Calculated properties

We ran DFT-PBEsol on carobbiite (potassium fluoride) and found that its calculated band gap is 6.13 eV. In experiments on KF (Fm-3m), the band gap is 10.9 eV.
When BAlP2 (P-4m2) is calculated with GLLB-SC, the calculated band gap is 1.08 eV.
When NiAs-type magnesium selenide is calculated with GW (G₀W₀@PBE), the calculated band gap is 3.59 eV. Experimentally, MgSe (zinc blende, F-43m) has a band gap of 4.05 eV (300 K).
We ran GW (G₀W₀@PBE) on rock-salt potassium hydride and found that its calculated band gap is 5.95 eV.
We ran HSE06@PBE on boron nitride (Fmm2, #42) (at 2 GPa) and found that its calculated band gap is 4.35 eV. Experiment gives BN (hexagonal, P63/mmc) at ambient pressure a band gap of 5.96 eV (indirect).
When griceite (lithium fluoride) (-0.5% biaxial strain in the (111) plane) is calculated with DFT-PBE, the calculated band gap is 8.63 eV. Experiment gives unstrained LiF (Fm-3m) a band gap of 14.2 eV.
When BaMg2Sb2 (C2/m, #12) is calculated with DFT (LDA), the calculated band gap is 0.78 eV.
We ran GW (G₀W₀@PBE) on CaF2 (Fm-3m) and found that its calculated band gap is 10.69 eV. In the lab, it shows a band gap of 12.0 eV (approximate value).